First-principles data

calcium gallium nitride Ca4Ga2N (space group I41/amd) by HISS -> computed energy band gap 0.00 eV
calcium lead telluride CaPbTe2 (space group P4/mmm) by DFT-PBEsol -> B0 43 GPa
cadmium mercury zinc sulfide Cd2HgZn2S5 (space group Cm) by DFT-HSE06 -> a-axis lattice constant 13.34 angstrom, b-axis lattice constant 4.017 angstrom, c-axis lattice parameter 9.905 angstrom, mass per unit volume 5.130 g/cm^3, average distance from each atom to its closest neighbor 2.430 angstrom, β (conventional cell) 119.1 degrees
nickel vanadium selenide NiV2Se4, film, in (010) orientation,, thickness of about 8 Å, with substitution of the outermost Se by Te by DFT-r2SCAN (remark: doubtful) -> net magnetization 0.40 μB per atom
K3Ni2F7 (space group I4/mmm), Ba substituting for K (9-fold site), 1 in 6 by r2SCAN+rVV10 (remark: not the ground state) -> net magnetic moment of the simulation cell (spin only) 7 μ_B, max. atomic spin moment ms 1.632 μ_B
Bi3 S2 Sb3 Te7 (space group P1), point defect Se_Te (site 1 of 7), site fraction 1/14 by r2SCAN0 -> computed width of the largest electronic gap close to EF 1.379 eV, computed energy of the lowest unoccupied state relative to the highest occupied state 1.379 eV
nickel hafnium germanide Ni2HfGe2 (space group I4/mmm), (100) surface plane, film thickness 7.6 Å by TASK -> DOS near EF (about ±0.2 eV) 0.814 states/eV per atom
As3 Bi1 La6 Te2 (space group P-1), neutral point defect V_As (site 1 of 2), periodic cell with 36 atoms by DFT-HSE06 -> DOS near EF (about ±0.4 eV) 0.350 states/eV per atom
Sc2V2O7 (space group C2/m) by DFT-HSE06 -> a-axis lattice constant 6.212 angstrom, b-axis lattice constant 8.930 angstrom, c-axis lattice parameter 5.087 angstrom, mass per unit volume 3.627 g/cm^3, average distance from each atom to its closest neighbor 1.836 angstrom, β (conventional cell) 99.76 degrees
Ta-Nb-Ru compound Ta5Nb4Ru (space group P4/mmm), (101) surface plane, film thickness 9.5 Å by DFT-r2SCAN -> surface energy γ 2.74 J m-2
Ga1 In3 S2 Se2 (space group Pm) by HSE06+D3(BJ) -> computed width of the largest electronic gap close to EF 1.428 eV, computed energy of the lowest unoccupied state relative to the highest occupied state 1.428 eV
Rb2ZrCl4Br2 (space group C2/m), Y substituting for Zr, 1 in 4 by B1WC -> computed width of the largest electronic gap close to EF 3.699 eV, max. atomic spin moment ms 0.127 μ_B; vs measured: undoped Rb2ZrCl4Br2 (alloy, Fm-3m): optical gap = 3.78 eV (optical band gap)
Mg2CdSe3 (space group Cc), (010) surface, 19.0 Å film by DFT-r2SCAN -> surface energy γ 0.46 J m-2
tantalum niobium nitride Ta6NbN7 (space group Pm), point defect Hf_Ta (site 2 of 3), site fraction 1/12 by r2SCAN+rVV10+SOC -> DOS near EF (about ±0.4 eV) 0.234 states/eV per atom
α-CV2 (001), film thickness 12.5 Å by DFT-r2SCAN -> DOS near EF (about ±0.2 eV) 0.424 states/eV per atom
Fe-Sn compound Fe3Sn7 (space group Im-3m), neutral point defect H_i, supercell of 40 atoms, under iron-rich conditions by DFT-PBEsol -> formation enthalpy 0.09 eV